DFT results

| Formula | Space group | System | lab value | Method | Remark | Result |
|---|---|---|---|---|---|---|
| SbBP2 | P-3m1 | - | - | optB88-vdW | doubtful: it includes the strain energy of another functional's geometry | formation energy 0.06 eV per atom |
| ordered Sc0.625In0.25Ga0.125N | Cm | - | - | PET-OMAD-S+D3(BJ) (machine-learned potential) | - | lowest Γ-point phonon frequency excluding acoustic modes (imaginary reported as negative) 107.2 cm-1 |
| Al2YLaO6 | R32 | - | - | MACE-MPA-0+D3(BJ) (machine-learned potential) | - | lowest Γ-point phonon frequency excluding acoustic modes (imaginary reported as negative) -69.05 cm-1 |
| M'-type TaDyO4 | - | -3% uniaxial strain along [010] | TaDyO4 (P2/c): a = 5.129 Å (300 K, synchrotron powder XRD, on the paper's own axes) | PBEsol | not the ground state | unit cell dimension a 5.163 Å; cell parameter along the b axis 5.272 Å; cell length c 5.341 Å; volumetric mass density 9.385 g cm⁻³; average nearest-neighbor distance 1.980 Å; minimum distance from Ta to its nearest neighbors 1.876 Å |
| Al2BiLuO6 | P4/mmm | - | - | PBEsol | - | average electron effective mass 0.32 m_0 |
| HfS2 | - | 2D slab, +1% uniaxial strain along a shortest lattice vector | - | PET-MAD-S 1.6 (machine-learned potential) | - | ΔE vs. the undeformed cell 0.826 meV/atom; uniaxial membrane stress (negative in compression) 0.695 N/m |
| Fe4NbSc | F-43m | - | Sc0.5Nb0.5Fe2 (alloy, P63/mmc): saturation moment per atom 0.1433 μB (4 K, magnetometry) | PBE | - | magnetic moment 0.96 μB/atom |
| B2 RuTi | Pm-3m | -1.2% uniaxial strain along [110] | - | r2SCAN | without LO-TO splitting | highest optical phonon frequency at Γ 238 cm-1 |